Calculated properties

At the GW (G0W0 from PBE) level, In2Al2P3Sb [Amm2] shows a computed band gap of 1.22 eV.

At the GGA-PBEsol level, NaCl-type sodium bromide shows a computed band gap of 3.92 eV. Experimentally, it has a band gap of 7.5 eV (rock-salt, approximate).

At the GGA-PBE level, a sheet of WMoTeS3 shows a computed band gap of 1.35 eV.

At the HSE06@PBE level, the (10-10) face of 2H-aluminum phosphide (13.3 Å slab) shows a computed band gap of 2.49 eV. Experimentally, bulk AlP (zincblende, F-43m) has a band gap of 2.41 eV (300 K, indirect).

At the HSEsol level, a 2D sheet of WMoSe3Te [Pmn21] (1 ML) shows a computed band gap of 1.83 eV.

At the PBE+D3(BJ) level, Mo2WSe3Te3 [Cm] shows a computed band gap of 0.65 eV.

According to HSE06@PBE, a (110)-oriented film of MgSiN2 (magnesium silicon nitride) (thickness ≈ 10 Å, indices referred to the ordered cell, Be substituted for the outermost Mg) has a computed band gap of 4.19 eV.

At the GGA-PBE level, the (111) face of NiAg3 [Pm-3m] (4.6 Å slab) shows a computed band gap of 0.00 eV.

At the HSE level, Sb3GaSe3STe2 [Cm] shows a computed band gap of 0.76 eV.

At the HSE level, a sheet of PbO shows a computed band gap of 3.51 eV.

At the GGA-PBEsol level, Al3GaTeSeS2 [P1] shows a computed band gap of 1.53 eV.

According to HSE, a 2D sheet of 2H-WSSe [P63mc] (N = 2 layers) has a computed band gap of 1.57 eV. As measured, WSSe (P3m1) has an optical gap of 1.89 eV (film, 1 layer, 4 K, reflectance contrast and photoluminescence).

At the GGA-PBE level, the (11-20) surface of hexagonal diamond Si [P63/mmc] (3.8 Å film, hydrogen-capped) shows a computed band gap of 3.07 eV. As measured, bulk Si (4-layer polytype, P63/mmc) has a band gap of 1.2 eV (optical transmission).

According to GGA-PBEsol, the (010) surface of Al3P2As [Imm2] (11.8 Å film) has a computed band gap of 0.96 eV.

According to GGA-PBE, CeCu2Ge2 [I4/mmm] has a computed band gap of 0.00 eV. When CeCu2Ge2 (I4/mmm) is measured, the band gap is 0 eV (a metal, no gap).

According to DFT-LDA, HfZr2S2Se2Te2 [C2] (remark: doubtful: the gap is so narrow that the bands may be crossed or inverted) has a computed band gap of 0.02 eV.

According to GGA-PBE, LiBeIrCu [F-43m] has a computed band gap of 0.00 eV.

At the PBE0@PBE level, a 2D sheet of MoSSe [P-3m1] (N = 3 layers) shows a computed band gap of 1.87 eV. Measurements on MoSSe (P3m1) find a band gap of 1.96 eV (film, 1 layer, 13 K, scanning tunnelling spectroscopy).

At the PBE0@PBE level, HfSnO4 [P21/m] shows a computed band gap of 4.98 eV.

At the revPBE+D3 level, ZnCdSeS [Pm] shows a computed band gap of 1.38 eV. Experimentally, Cd0.5Zn0.5S0.5Se0.5 (wurtzite, P63mc) has a band gap of 2.45 eV (film, 300 K, optical transmission).

At the HSE06@PBE level, a 2D sheet of W3S5Se [Cm] (N = 2 layers) shows a computed band gap of 1.78 eV.

At the DFT-LDA level, the (11-20) face of Sr2H3I [P-3m1] (8.5 Å slab) shows a computed band gap of 2.31 eV.

At the HSE06@PBE level, the (100) face of NaAg2SbS4 [I-42m] (12.1 Å slab) shows a computed band gap of 2.03 eV.

At the GGA-PBEsol level, the (010) face of ordered Ge0.5Si0.5O2 [P21/c] (8.6 Å slab) shows a computed band gap of 2.99 eV.